At the MACE-MPA-0 (machine-learned potential) level, the scandium copper indium oxide ScCu2InO4 in P-3m1, trigonal (remark: without LO-TO splitting) shows a highest Γ-point phonon frequency of 679 1/cm.

According to PBEsol, Ca2OCl2 in Cmmm has a harmonic mean of the directional hole effective masses of 1.342 m_e.

At the HSE06@PBE level, InPO4 in P3121 shows a theoretical smallest direct gap of 5.121 eV.

At the PET-MAD-S 1.6 (machine-learned potential) level, WS2 in R-3m (remark: doubtful: it includes the strain energy of another functional's geometry) shows an enthalpy of formation of -0.66 eV atom⁻¹. In the lab, WS2 (P63/mmc) shows a formation enthalpy of -259.4 kJ/mol (thermochemical tables).

According to PBE, the indium silver oxide InAg7O4 in C2/m, monoclinic has a mean Ag-site bond distance (CN = 2) of 2.092 Å.

At the PBE level, YCu4Al8 in I4/mmm (-3% uniaxial strain along [110]) shows a cell volume per atom of 15.2 Å^3/atom.

At the PBEsol level, a freestanding sheet of Ti3S4Se2 (constrained to the Zr3S4Se2 lattice) shows an average nearest-neighbor distance ⟨dNN⟩ of 2.454 Å, a vertical distance between the top and bottom atoms of 2.936 Å and a mean Ti-site bond distance (CN = 6) of 2.508 Å.

At the r2SCAN+rVV10 level, PFeO3 in P4mm, tetragonal (pressure: 5 GPa) shows a maximum atom-resolved spin moment of 3.906 μB.

According to GW (G0W0 from PBE), SiC7 in P-43m, cubic ((001) in-plane biaxial strain of +2.4%) has a theoretical electronic band gap of 3.17 eV.

According to PBE+U, the sodium iron oxide Na6Fe2O5 in P4_2/mnm, tetragonal has an enthalpy of formation of -1.50 eV atom⁻¹.

At the PBE+D3(BJ) level, AgCuAs2S2 in Pmn2_1, orthorhombic (remark: doubtful: it includes the strain energy of another functional's geometry) shows an enthalpy of formation of -0.11 eV atom⁻¹.

According to r2SCAN, a freestanding sheet of BN (boron nitride) (-1.5% in-plane biaxial strain) has an E_vac − E_VBM of 5.98 eV.

At the PBE level, fluorite-type strontium fluoride shows a cell volume per atom of 16.7 Å^3/atom. Measurements on it find a volume of 15.54 Å³/atom (diffraction).

According to r2SCAN, Ru4Pt2NiAl7 in P4mm (-2.4% uniaxial strain along [110], other dimensions held) has an average nearest-neighbor distance ⟨dNN⟩ of 2.511 Å, a shortest Pt–neighbor distance in the first coordination shell of 2.577 Å and a largest Pt–ligand distance in the first coordination shell of 2.984 Å.

At the PBEsol level, BaCaHfZrO6 in I-4, tetragonal (+1% (100) biaxial strain, out-of-plane dimension fixed) shows a theoretical smallest direct gap of 3.799 eV.

At the PW91 level, a sheet of HfZrS4 (-3% biaxial strain in its plane) shows an EA of 5.41 eV.